Calculated properties

* akimotoite (magnesium metasilicate) (space group R-3): HSE06@PBE theoretical smallest direct gap 7.775 eV; vs lab value: MgSiO3 (enstatite, Pbca): band gap = 8.8 eV (300 K, normal-incidence specular reflectance)
* beta-indium monoselenide, isolated sheet, 3 layers: HSE06@PBE theoretical smallest direct gap 1.492 eV; vs lab value: bulk InSe (P63/mmc): band gap = 1.27 eV (300 K, optical absorption)
* magnesium zirconate (MgZrO3) (space group R3c), (11-20) facet, 8.0 Å film: HSE06@PBE theoretical smallest direct gap 5.335 eV
* wurtzite ZnO (space group P63mc), (10-10) surface, 11.4 Å film: HSE06@PBE theoretical smallest direct gap 2.503 eV; vs lab value: bulk ZnO (P63mc): band gap = 3.35 eV (300 K)
* Sr2HfO4 (space group Pbam): PBE0@PBE theoretical smallest direct gap 5.836 eV
* MgLa2TiO6 (space group P21/c), (010) surface, 8.5 Å film: LDA theoretical smallest direct gap 3.004 eV
* LiBGeO4 (space group I-4), (100) surface, 9.0 Å film: HSE06 theoretical smallest direct gap 5.270 eV
* Al5PAs4 (space group I-4), (100) facet, 17.8 Å film: HSE06@PBE theoretical smallest direct gap 1.069 eV
* WSSe (space group R3m): HSEsol theoretical smallest direct gap 2.276 eV; vs lab value: WSSe (alloy, P63/mmc): optical gap = 1.77 eV (1 layer, micro-photoluminescence peak)
* zinc antimonate (ZnSb2O6) (space group P42/mnm), (001) facet, 18.7 Å film: HSE06@PBE theoretical smallest direct gap 2.447 eV; vs lab value: bulk ZnSb2O6 (P42/mnm): band gap = 3.31 eV (single crystal, 295 K, UV-vis absorption edge)
* Hf4ZrSe10 (space group C2/m), isolated sheet, 2 layers: r2SCAN+rVV10 theoretical smallest direct gap 0.837 eV
* YInN2 (space group I41/amd), (001) facet, 11.6 Å film: LAK theoretical smallest direct gap 0.740 eV
* In4Ga2Se5S (space group Cm), isolated sheet, 1 layer: HSE06@PBE theoretical smallest direct gap 2.567 eV
* Hf2ZrS3Se3 (space group Cm), sheet, 2 layers: vdW-DF-C09 theoretical smallest direct gap 0.680 eV
* lead selenide (PbSe) (space group Cmcm), isolated sheet, 4 layers: PBE0@PBE theoretical smallest direct gap 1.969 eV; vs lab value: bulk PbSe (rocksalt, Fm-3m): smallest direct gap = 0.29 eV (300 K, direct)
* Zn2SSe (space group R3m): PBE theoretical smallest direct gap 1.437 eV